{"compound": "CdZn2SeTe2", "space_group": "P2", "method": "PBEsol", "volume [Å³ per atom]": 25.0}
{"compound": "TaNbMoRh", "space_group": "P4mm", "method": "optB88-vdW", "volume [Å³ per atom]": 16.5}
{"compound": "Al₃PBi₂", "space_group": "P3m1", "method": "r2SCAN", "volume [Å³ per atom]": 27.9}
{"compound": "ordered CdSe₀.₅S₀.₅", "space_group": "P3m1", "method": "HISS", "volume [Å³ per atom]": 26.7}
{"compound": "NbRh₄Al₅", "space_group": "P4/mmm", "method": "BEEF-vdW", "volume [Å³ per atom]": 14.3}
{"compound": "GeBi₂S₂Te₂", "space_group": "R3m", "method": "r2SCAN+rVV10", "volume [Å³ per atom]": 28.4}
{"compound": "ordered In₀.₂Al₀.₈As₀.₂Sb₀.₈", "space_group": "R3m", "method": "BEEF-vdW", "volume [Å³ per atom]": 30.4}
{"compound": "MgSiO3", "space_group": "R3c", "system": "at 4.5 GPa", "method": "rigid-ion Morse (force field)", "volume [Å³ per atom]": 8.7, "measured": "MgSiO3 (Pbca) at ambient pressure: volume 10.41 Å³/atom (diffraction)"}
{"compound": "Fr₂Rb₂Cu₃AgTe₄", "space_group": "Cm", "method": "r2SCAN", "volume [Å³ per atom]": 34.0}
{"compound": "Sc₃Ga₂Al₂N₇", "space_group": "R3̄m", "method": "PBEsol", "volume [Å³ per atom]": 9.8}
{"compound": "Mg2Zn5S7", "space_group": "R3m", "method": "PBEsol", "volume [Å³ per atom]": 20.1}
{"compound": "Au₅Sn", "space_group": "C2", "method": "PBEsol", "volume [Å³ per atom]": 17.9, "measured": "Au5Sn (R32): volume 17.88 Å³/atom (diffraction)"}
{"compound": "Mg₂Cd₄ZnS₇", "space_group": "R3m", "method": "PBEsol", "volume [Å³ per atom]": 23.3}
{"compound": "ordered Ba₀.₅Sr₀.₅GeO₃", "space_group": "Fm3̄m", "method": "LDA", "volume [Å³ per atom]": 11.3}
{"compound": "Mo2Ge", "space_group": "I4/mmm", "method": "HSE06", "volume [Å³ per atom]": 14.9}
{"compound": "TiNbAl₂", "space_group": "P4/mmm", "method": "PBEsol", "volume [Å³ per atom]": 16.0}
{"compound": "CdZn₂S₃", "space_group": "Cc", "system": "under 8 GPa pressure", "method": "PET-OMat-S (machine-learned potential)", "volume [Å³ per atom]": 19.9}
{"compound": "SrMgO₂", "space_group": "I4₁/amd", "method": "PBEsol+D3(BJ)", "volume [Å³ per atom]": 13.2}
{"compound": "NaInS₂", "space_group": "R3̄m", "method": "PET-OMAD-S (machine-learned potential)", "volume [Å³ per atom]": 20.8, "measured": "volume 20.76 Å³/atom (diffraction)"}
{"compound": "BTaO4", "space_group": "F-43m", "method": "LDA", "volume [Å³ per atom]": 17.9, "measured": "BTaO4 (I41/amd): volume 8.82 Å³/atom (diffraction)"}
{"compound": "chalcopyrite copper gallium selenide", "system": "under 4 GPa pressure", "method": "r2SCAN+D3(BJ)", "volume [Å³ per atom]": 20.4, "measured": "CuGaSe2 (I-42d) at ambient pressure: volume 21.76 Å³/atom (293 K, diffraction)"}
{"compound": "ordered InSe₂.₅S₀.₅", "space_group": "P1", "system": "+1% uniaxial strain parallel to [001]", "method": "rVV10", "volume [Å³ per atom]": 28.9}
{"compound": "CuPt₃Al₈", "space_group": "Pm3̄m", "method": "PBEsol", "volume [Å³ per atom]": 16.8}
{"compound": "SrPb₅Te₆", "space_group": "C2/m", "system": "+4.5% equibiaxial strain in (010)", "method": "r2SCAN+rVV10", "volume [Å³ per atom]": 36.8}